DFT results

Task: estimate the PBEsol result for diiron boride (space group I4/mcm) (at a pressure of 3 GPa).
Answer: lattice parameter a 4.970 Å, unit-cell parameter c 4.137 Å, ρ_calc 7.962 g/cm3, mean distance to the closest neighbouring atom 2.106 Å, shortest B–neighbor distance in the first coordination shell 2.069 Å and distance from B to its farthest first-shell neighbor 2.125 Å
As measured, Fe2B (I4/mcm) at ambient pressure has a = 5.109, c = 4.249 Å. As measured, Fe2B (tetragonal, I4/mcm) at ambient pressure has a density of 7.38 g/cm³.

Q: What does r2SCAN give for Rh2NiCuAl4 (space group Amm2) (at 20 GPa)?
A: The lattice parameter a is 4.082 Å, the lattice parameter b is 5.576 Å, the unit-cell parameter c is 8.249 Å, the ρ_calc is 7.710 g/cm3, the mean distance to the closest neighbouring atom is 2.457 Å and the shortest Cu–neighbor distance in the first coordination shell is 2.457 Å.

Q: What does rVV10 give for C₁₀H₁₄N₄O₃ (space group P1̄)?
A: The lattice parameter a is 4.693 Å, the lattice parameter b is 8.550 Å, the unit-cell parameter c is 14.69 Å, the ρ_calc is 1.385 g/cm3, the mean distance to the closest neighbouring atom is 1.104 Å and the shortest H–neighbor distance in the first coordination shell is 0.975 Å.

Task: estimate the r2SCAN result for NiVO4 (space group P2/c).
Answer: lattice parameter a 4.311 Å, lattice parameter b 5.374 Å, unit-cell parameter c 4.793 Å, ρ_calc 5.194 g/cm3, mean distance to the closest neighbouring atom 1.825 Å and β (conventional cell) 90.90 deg

Task: estimate the r2SCAN result for Ga₂Al₂B₃As₇ (space group R3m).
Answer: lattice parameter a 3.746 Å, unit-cell parameter c 65.17 Å, ρ_calc 4.720 g/cm3, mean distance to the closest neighbouring atom 2.231 Å, shortest Al–neighbor distance in the first coordination shell 2.363 Å and distance from Al to its farthest first-shell neighbor 2.465 Å

Q: What does PBEsol give for CrCoPt₂ (space group P4/mmm) (remark: doubtful)?
A: The lattice parameter a is 3.789 Å, the unit-cell parameter c is 3.681 Å, the ρ_calc is 15.74 g/cm3, the mean distance to the closest neighbouring atom is 2.641 Å, the shortest Pt–neighbor distance in the first coordination shell is 2.641 Å and the distance from Pt to its farthest first-shell neighbor is 2.679 Å.
In the lab, CrCoPt2 (P4/mmm) shows a = 3.819, c = 3.746 Å (diffraction).

Q: What does rev-vdW-DF2 give for nickel gallium sulfide (space group C2/m) (biaxially strained by -1.5% in the (001) plane)?
A: The lattice parameter a is 6.177 Å, the lattice parameter b is 3.555 Å, the unit-cell parameter c is 12.12 Å, the ρ_calc is 4.073 g/cm3, the mean distance to the closest neighbouring atom is 2.282 Å and the shortest Ga–neighbor distance in the first coordination shell is 2.240 Å.

Task: estimate the HSE06 result for silica (space group P6₃22) (uniaxial [0001] strain of -2.4%).
Answer: lattice parameter a 5.134 Å, unit-cell parameter c 8.347 Å, ρ_calc 2.095 g/cm3, mean distance to the closest neighbouring atom 1.595 Å, shortest O–neighbor distance in the first coordination shell 1.585 Å and distance from O to its farthest first-shell neighbor 1.605 Å
In experiments on unstrained SiO2 (phase not stated), the density is 2.6 g/cm³ (not fused silica). In experiments on unstrained SiO2 (β-tridymite (intermediate), P6322), a = 5.01 Å.